Computed values

Ru2HgSi [P4/mmm, #123] (uniaxially strained by +2.4% along [110]) was studied in DFT (PBE), where its DOS within ~0.2 eV of EF equals 1.075 states/eV per atom and its mean Fermi velocity ⟨vF⟩ equals 3.090 10⁵ m/s. Within DFT (PBE), fcc metallic silver is found to have an elastic constant C44 of 41.72 GPa. In experiments on it, the C44 is 45.4 GPa (cubic, 298 K). Within DFT (r2SCAN), CsRbPtCl6 [F-43m] (remark: without LO-TO splitting) is found to have a highest Γ-point phonon frequency of 334 cm⁻¹. HfTaNbC3 [P-3m1, #164] (ordered, space group P-3m1, 33% unlike pairs) was studied in DFT (r2SCAN) (remark: doubtful: it includes the strain energy of another functional's geometry), where its E_f equals -0.9 eV atom⁻¹. Within rev-vdW-DF2, SnCdS2 [P4mm, #99] (with the lattice vectors of SnMgS2) is found to have a mean nearest-neighbour (NN) spacing of 2.620 Å and an average distance from the Cd site to its 4 nearest neighbors of 2.565 Å. Within rev-vdW-DF2, cupric selenide [P63mc, #186] is found to have a DOS within ~0.2 eV of EF of 0.761 states/eV per atom, a mean Fermi velocity ⟨vF⟩ of 4.738 10⁵ m/s and an E − E(P63/mmc) of 13.70 meV/atom. ordered PbGe0.5Si2.5 [Cmm2, #35] (uniaxially strained by +1.6% along [001]) was studied in DFT (LDA) (remark: doubtful), where its DOS within ~0.2 eV of EF equals 0.098 states/eV per atom. Within MACE-MPA-0 (machine-learned potential), Mn2GaAlIn2 [P4mm] (remark: not the ground state) is found to have an E_f of 0.0 eV atom⁻¹. Within DFT (PBE), ordered Ta0.5Nb0.5P [P-6, #174] is found to have a DOS within ~0.4 eV of EF of 0.394 states/eV per atom. Pb3HfTi2O9 [P4/mmm, #123] was studied in DFT (r2SCAN), where its V/N equals 13 Å³ per atom. Within DFT (PBE), corundum-type divanadium trioxide (uniaxially strained by +1.5% along [0001]) is found to have a V/N of 10 Å³ per atom. Experiment gives unstrained V2O3 (R-3c) a volume of 9.91 Å³/atom (diffraction). Within DFT (PBEsol), Al2SiO5 [Cmcm, #63] is found to have a V/N of 9 Å³ per atom. Experiment gives Al2SiO5 (P-1) a volume of 9.13 Å³/atom (diffraction). RuNi3Ge2Si2 [Pm] was studied in DFT (PBE), where its V/N equals 13 Å³ per atom. Within DFT (PBE), LaBiFe2O6 [R3] (+1% biaxial strain in the (0001) plane) is found to have a unit-cell parameter a of 5.674 Å, a lattice constant c of 13.68 Å, a density of 7.258 g/cm3, a mean nearest-neighbour (NN) spacing of 2.055 Å, a min. Fe–1NN distance of 1.946 Å and a maximum first-shell bond length around iron of 2.168 Å. LiLaAg2 [P4/mmm, #123] (uniaxially strained by +1.6% along [110]) was studied in DFT (PBEsol), where its calculated Eg equals 0.0 eV. Within r²SCAN0, CaMg3H8 [Immm, #71] (pressure: 3 GPa) is found to have a calculated minimum direct energy gap of 5.579 eV. Within vdW-DF-cx, palladium diarsenide [I4/mmm, #139] (+1.2% (001) biaxial strain) is found to have a lowest Γ-point phonon frequency excluding acoustic modes (imaginary reported as negative) of 39.61 cm⁻¹. Within MACE-MPA-0 (machine-learned potential), Pb2HfZrO6 [I4/m] is found to have a V/N of 14 Å³ per atom. An ultrathin sheet of tungsten(IV) sulfide (uniaxial strain of +4.5% parallel to the shortest primitive vector) was studied in rSCAN, where its E(ε) − E(0) equals 23.71 meV/atom and its 2D uniaxial stress σ (positive in tension) equals 5.564 N/m. Within DFT (PBEsol), ordered AgTa0.5Nb0.5O3 [R-3, #148] (+2% strain along the [0001] axis, no transverse cell relaxation) is found to have an effective mass of electrons of 0.45 m₀. Ga3NPAs [P3m1, #156] (+3.6% (11-20) biaxial strain) was studied in PET-OMAD-S (machine-learned potential), where its V/N equals 19 Å³ per atom. Within DFT (LDA), HfVNb2N4 [P2/m, #10] is found to have a min. Hf–1NN distance of 2.158 Å and a maximum first-shell bond length around hafnium of 2.164 Å. Within DFT (PBE), Ca2TiSiO6 [Fm-3m] (+4.5% biaxial strain in the (001) plane, other dimensions held) (remark: doubtful) is found to have a direction-averaged hole mass mh (harmonic mean) of 1.137 m₀. Within HSE06@PBE, BaMg2P2 [P-3m1, #164] (+2.25% (0001) biaxial strain) is found to have a calculated Eg of 1.8 eV.